Computed values

Task: estimate the r²SCAN result for monoclinic Cu2HgSiTe2S2 (C2, no. 5).
Answer: net magnetization 0.00 μB per atom

Task: estimate the r²SCAN result for tetragonal Hf4NbOsBi2 (I4/mcm, no. 140).
Answer: calculated energy band gap 0.00 eV

Task: estimate the HSE result for rhombohedral CdInTeI (R3m, no. 160).
Answer: calculated direct band gap 1.77 eV and bandgap calculated with spin–orbit coupling (SOC) 1.22 eV

Task: estimate the r²SCAN, with independent particles result for orthorhombic ScRe2B4 (Immm, no. 71).
Answer: film extinction coefficient at 193 nm 2.03, n_film(193 nm) 1.93 and thickness for OD 3 at 193 nm 52 nm

Q: What does r²SCAN give for a (001) slab of monoclinic SiO(SO3) (P21/c, no. 14)?
A: The ionization potential is 7.27 eV.

Q: What does r²SCAN give for hexagonal K2Pb3ThF12 (P-6, no. 174)?
A: The net magnetization is 0.00 μB per atom.

Task: estimate the r²SCAN result for tetragonal Li2SiSb (P4/mmm, no. 123).
Answer: crystallographic density D_x 3.84 g/cc, decomposition energy (negative if stable) 262 meV per atom, cohesion energy 2.83 eV/atom and Fermi-level density of states 0.28 per eV per atom

Task: estimate the Boltzmann equation in PET-MAD, on a structure that the potential relaxed and DFT didn't result for monoclinic Cs4RbSiBiAs2 (P21/m, no. 11) (temperature: 300).
Answer: direction-averaged lattice thermal conductivity at room temperature from the phonon BTE with a machine-learning interatomic potential 0.24 W m⁻¹ K⁻¹, largest eigenvalue of the κ_l tensor at room temperature (MLIP + BTE) 0.33 W m⁻¹ K⁻¹, Boltzmann-transport lattice thermal conductivity κ_l along the poorest-conducting direction at room temperature from a machine-learned force field 0.18 W m⁻¹ K⁻¹, ratio of largest to smallest principal lattice thermal conductivity at room temperature from the phonon Boltzmann equation with a machine-learnt potential 1.82, isotropic average of κ_l at room temperature in the absence of isotopic disorder (MLFF-based Boltzmann transport calculation) 0.27 W m⁻¹ K⁻¹ and average phonon linewidth-to-frequency ratio at room temperature from the Boltzmann transport equation with a machine-learned interatomic potential 5.88 %

Task: estimate the r²SCAN+rVV10 result for tetragonal In4SnTe4 (I-4, no. 82) (temperature: 300).
Answer: κ_L along c at room temperature (r2SCAN-BTE) 2.32 W m⁻¹ K⁻¹

Q: What does r²SCAN give for C14 MgCo2 (P63/mmc)?
A: The volume per atom is 13.1 Å³/atom.

Q: What does r²SCAN+DMFT at 600 K with a fixed double counting give for Er3Co2Ge4 (C2/m) (remark: 4f levels left out)?
A: The visible light transmittance of a 10 nm metal film (DMFT) is 30 %, the paramagnetic gap from the DMFT optics calculation is 0.0 eV, the conductivity spectral weight from 0 to 0.5 eV in DMFT, normalised to its band-theory value is 98 %, the α(5000 nm) from DMFT is 23.5 per μm, the DMFT reflectance at 5000 nm is 82 % and the α_sol (flat surface, DMFT) is 49 %.

Task: estimate the r²SCAN result for monoclinic CuTa3O8 (P21/c, no. 14).
Answer: bulk modulus B_0 131 GPa

Q: What does r²SCAN+rVV10 give for rhombohedral ScSnS3 (R-3, no. 148)?
A: The crystallographic density D_x is 3.54 g/cc, the decomposition energy (negative if stable) is 82 meV per atom and the cohesion energy is 4.67 eV/atom.

Task: estimate the Ziman's formula (on r²SCAN's electron-phonon coupling, with PBEsol's spin-orbit correction) result for rhombohedral Sc2AsTe (R-3m, no. 166).
Answer: phonon-limited TCR at room temperature (r2SCAN, including any SOC correction) 0.371 % per K

Q: What does r²SCAN give for rhombohedral Pb2ZrTiO6 (R3m, no. 160)?
A: The crystallographic density D_x is 7.97 g/cc, the decomposition energy (negative if stable) is 31 meV per atom and the cohesion energy is 5.92 eV/atom.

Q: What does HSE06+D3 give for wurtzite CdS?
A: The volume per atom is 24.5 Å³/atom.
Experiment gives it a volume of 25.12 Å³/atom (diffraction).

Task: estimate the r²SCAN+rVV10 result for orthorhombic TiP2O6S (Fdd2, no. 43).
Answer: formation energy per atom -2.32 eV/atom

Q: What does fully quasi-harmonic phonons in HSE06 (with r²SCAN's k-mesh correction) give for orthorhombic Sr4Dy2NiAl2O11 (Immm, no. 71)?
A: The mean linear thermal expansivity at room temperature from fully quasi-harmonic HSE06 phonons is 13.0 ppm/K.

Q: What does HSE give for hexagonal TlAu3Ga2O6 (P63/mcm, no. 193)?
A: The calculated direct band gap is 0.49 eV and the bandgap calculated with spin–orbit coupling (SOC) is 0.27 eV.

Q: What does r²SCAN give for MgBe3Te4 (Pmn21) (temperature: 300, carriers: holes, doping: 19)?
A: The best-to-worst-axis S²σ ratio at room temperature from AMSET, at the hole concentration that maximises the best-axis S²σ is 1.2, the ZT_max (p-type, T = 300 K, κ_ph assumed) is 0.21, the valence-band deformation potential is 2.3 eV and the optical dielectric constant (AMSET input) is 6.4.

Q: What does HSE give for rhombohedral RbPbF3 (R3c, no. 161)?
A: The calculated direct band gap is 5.65 eV.

Q: What does r²SCAN give for wurtzite ZnO (P63mc)?
A: The bulk modulus B_0 is 150 GPa.
As measured, ZnO (P63mc) has a bulk modulus of 143 GPa.

Q: What does HSE06, on the structure from r²SCAN+U, of the electrons alone, at long wavelengths give for monoclinic Gd2CuTiO6 (P21/c, no. 14)?
A: The index of refraction (n) is 2.219 and the birefringence is 0.075.

Q: What does r²SCAN give for trigonal IrS2 (P-3m1, no. 164)?
A: The spin polarization of the current (negative for minority spin) is 0.00 %, the smallest principal value of the plasma frequency tensor is 3.35 eV, the highest Drude plasma frequency along any direction is 4.57 eV, the resistivity–mean free path product is 14.8 10⁻¹⁶ Ω m², the ρλ along the best axis is 13.1 10⁻¹⁶ Ω m² and the ρ × λ (worst-case axis) is 20.0 10⁻¹⁶ Ω m².